First-principles data

In the lab, unstrained GaAs (F-43m) shows a volume of 22.59 Å³/atom (diffraction). Calculations on GaAs (gallium arsenide) (-3% (001) biaxial strain) with revPBE yield an atomic volume of 24 Å³ per atom.
Calculations on Ca₂Cu₆P₅ (I4/mmm) (+1% (001) biaxial strain) with PET-OMat-S (machine-learned potential) yield an atomic volume of 15 Å³ per atom.
When unstrained Si3N4 (P31c) is measured, the volume is 10.49 Å³/atom (diffraction). With GFN1-xTB (tight binding), we obtain for alpha-silicon nitride (under uniaxial strain of -2.4% in the [11-20] direction) an atomic volume of 11 Å³ per atom.
Measurements on Au2S (Pn-3m) find a volume of 21.09 Å³/atom (diffraction). Calculations on Au2S (Pn-3m) with WC yield an atomic volume of 24 Å³ per atom.